Formula	Symmetry	System	Theory	Result	measured
Hf-V-W compound HfVW₂	Cmmm, #65	-	DFT (LDA)	density of states N(E) averaged over approximately E_F ± 0.2 eV 0.974 states/eV per atom; average electron speed at the Fermi level 4.222 10⁵ m/s	-
bcc molybdenum	-	+0.8% equibiaxial strain in (110)	DFT-PBEsol	density of states N(E) averaged over approximately E_F ± 0.2 eV 0.628 states/eV per atom; average electron speed at the Fermi level 7.864 10⁵ m/s; directionally averaged bare plasma frequency 8.719 eV; ρ_0λ averaged over transport directions 5.963 10⁻¹⁶ Ω m²; strain energy E_s 3.024 meV per atom; average of the two in-plane principal stresses (tension taken as positive) 3.729 GPa	Mo (Im-3m): product of resistivity and mean free path 6.2 10⁻¹⁶ Ω m² (film, 295 K, by Fuchs' model, Fuchs-Sondheimer fit of resistivity against thickness); unstrained Mo (Im-3m): plasma energy 7.46 eV (by Drude fit to optical constants)